Calculated properties

Ba2HFI2 [P-4m2], 1 + 1 superlattice; PET-MAD-S 1.6 (machine-learned potential); volume per atom 29.0 Å³ per atom
Ga$_4$N$_2$PAs [Amm2]; PET-OMat-S (machine-learned potential); volume per atom 16.5 Å³ per atom
KFeO$_3$ [Pm-3m]; r²SCAN (remark: doubtful); volume per atom 11.2 Å³ per atom
cubic lanthanum aluminum oxide; LDA; volume per atom 10.5 Å³ per atom [measured: volume = 11.11 Å³/atom (diffraction)]
U2CuAuSn2 [P-6m2], 1 + 1 superlattice; MACE-MPA-0 (machine-learned potential); volume per atom 21.3 Å³ per atom
ordered Si$_{0.5}$Ge$_{0.5}$O$_2$ [I-4], (3,3) superlattice; r²SCAN; volume per atom 15.4 Å³ per atom
CoIrPt$_2$Cu$_2$ [Cm], (2,2) superlattice; MACE-MPA-0 (machine-learned potential); volume per atom 13.7 Å³ per atom
Pt$_2$SnGeO$_2$ [Pc], (1,1) superlattice; HSE06; volume per atom 15.0 Å³ per atom